Simulation summary

Al4AsSbBi2 (P2/m) by r²SCAN (remark: without LO-TO splitting) -> highest-frequency Γ mode without LO–TO splitting 272 cm-1
tetragonal AgCuAsO₄ (I4̄), +3% shear strain between [100] and [001] by SevenNet-0 (machine-learned potential) (remark: without LO-TO splitting) -> highest-frequency Γ mode without LO–TO splitting 692 cm-1
trigonal In₂GaAlP₄ (P3m1), at 8 GPa by GFN1-xTB (tight binding) (remark: without LO-TO splitting) -> highest-frequency Γ mode without LO–TO splitting 442 cm-1
orthorhombic Be₂SnZn₂Te₅ (Imm2) by GGA-PBEsol (remark: without LO-TO splitting) -> highest-frequency Γ mode without LO–TO splitting 489 cm-1
tetragonal AgFeI₄ (I4̄) by AM05 (remark: not the ground state; without LO-TO splitting) -> highest-frequency Γ mode without LO–TO splitting 239 cm-1
SrMg2TeO6 (R-3), at 10 GPa by r2SCAN+D4 (remark: without LO-TO splitting) -> highest-frequency Γ mode without LO–TO splitting 815 cm-1
MgCaSe2 (R3m) by GGA-PBEsol (remark: without LO-TO splitting) -> highest-frequency Γ mode without LO–TO splitting 284 cm-1
cubic LaFeF₆ (Fm3̄m), +0.8% biaxial strain in the (110) plane by GGA-PBEsol (remark: without LO-TO splitting) -> highest-frequency Γ mode without LO–TO splitting 586 cm-1
orthorhombic LaSc₃ (Cmmm) by MACE-MPA-0 (machine-learned potential) (remark: without LO-TO splitting) -> highest-frequency Γ mode without LO–TO splitting 165 cm-1
trigonal Hg₆S₅Se (P31m) by GGA-PBEsol (remark: without LO-TO splitting) -> highest-frequency Γ mode without LO–TO splitting 280 cm-1
monoclinic PdAu₄Sn (C2/m), +2.25% biaxial strain in the (010) plane, other dimensions held by HSE (remark: without LO-TO splitting) -> highest-frequency Γ mode without LO–TO splitting 125 cm-1
Mg2SiO4 (Fd-3m), +3% biaxial strain in the (110) plane by r²SCAN (remark: without LO-TO splitting) -> highest-frequency Γ mode without LO–TO splitting 803 cm-1; vs measured: unstrained Mg2SiO4 (Fd-3m): highest zone-centre phonon = 834 cm⁻¹ (Raman)
cubic Mn₂CoGa (F4̄3m), +2.4% biaxial strain in the (111) plane, other dimensions held by SevenNet-l3i5 (machine-learned potential) (remark: without LO-TO splitting) -> highest-frequency Γ mode without LO–TO splitting 219 cm-1
monoclinic InGaAl₂P₂Sb₂ (P2), +2.4% biaxial strain in the (001) plane, other dimensions held by GGA-PBEsol (remark: without LO-TO splitting) -> highest-frequency Γ mode without LO–TO splitting 351 cm-1
trigonal BaMgPd₂Zn₂ (P3̄m1), +1% biaxial strain in the (11-20) plane, other dimensions held by PET-OMat-S (machine-learned potential) (remark: without LO-TO splitting) -> highest-frequency Γ mode without LO–TO splitting 220 cm-1
Pb5S2Se2Te (R3m), +2% uniaxial strain along [0001], other dimensions held by MACE-MPA-0 (machine-learned potential) (remark: without LO-TO splitting) -> highest-frequency Γ mode without LO–TO splitting 233 cm-1
tetragonal Fe₂PtPd (P4/mmm), +2.4% biaxial strain in the (001) plane, other dimensions held by r²SCAN (remark: without LO-TO splitting) -> highest-frequency Γ mode without LO–TO splitting 222 cm-1
triclinic GaCl₃ (P1̄) by r2SCAN+D3(BJ) (remark: without LO-TO splitting) -> highest-frequency Γ mode without LO–TO splitting 451 cm-1
Ca3S2Se (Immm) by PET-OMAD-S (machine-learned potential) (remark: without LO-TO splitting) -> highest-frequency Γ mode without LO–TO splitting 241 cm-1
alpha-Al₄SiC₄ by PET-OMAD-S (machine-learned potential) (remark: without LO-TO splitting) -> highest-frequency Γ mode without LO–TO splitting 863 cm-1
ZrSb2O6F2 (P-3m1) by r2SCAN+D3(BJ) (remark: without LO-TO splitting) -> highest-frequency Γ mode without LO–TO splitting 934 cm-1
orthorhombic In₃PAsSb (Imm2) by GGA-PBEsol (remark: without LO-TO splitting) -> highest-frequency Γ mode without LO–TO splitting 285 cm-1
tetragonal La₄Pd₃O₈ (I4/mmm), +0.8% biaxial strain in the (001) plane by GGA-PBEsol (remark: without LO-TO splitting) -> highest-frequency Γ mode without LO–TO splitting 571 cm-1
LiZrNO (P-6m2) by PET-MAD-S 1.6 (machine-learned potential) (remark: without LO-TO splitting) -> highest-frequency Γ mode without LO–TO splitting 587 cm-1
orthorhombic Sc₂OS₂ (Cmc2₁) by rVV10 (remark: without LO-TO splitting) -> highest-frequency Γ mode without LO–TO splitting 467 cm-1
CaLaNi2Si4 (Amm2), at 6 GPa by HSE (remark: without LO-TO splitting) -> highest-frequency Γ mode without LO–TO splitting 423 cm-1
cubic La₃AlS (Pm3̄m) by r²SCAN (remark: without LO-TO splitting) -> highest-frequency Γ mode without LO–TO splitting 360 cm-1
Mg4Sn3GeP8 (P1) by PET-OMAD-S (machine-learned potential) (remark: without LO-TO splitting) -> highest-frequency Γ mode without LO–TO splitting 364 cm-1
orthorhombic Sr₂Bi₂O₇ (Imma) by MACE-MPA-0 (machine-learned potential) (remark: without LO-TO splitting) -> highest-frequency Γ mode without LO–TO splitting 638 cm-1
tetragonal Au₃InBi₂ (I4/mmm) by GGA-PBEsol (remark: without LO-TO splitting) -> highest-frequency Γ mode without LO–TO splitting 126 cm-1
NiAs-type IrSn (P63/mmc) by PET-OMat-S (machine-learned potential) (remark: without LO-TO splitting) -> highest-frequency Γ mode without LO–TO splitting 169 cm-1
orthorhombic Li₃CoO₄ (Cmmm), on the lattice of Li3IrO4 by SevenNet-l3i5 (machine-learned potential) (remark: without LO-TO splitting) -> highest-frequency Γ mode without LO–TO splitting 628 cm-1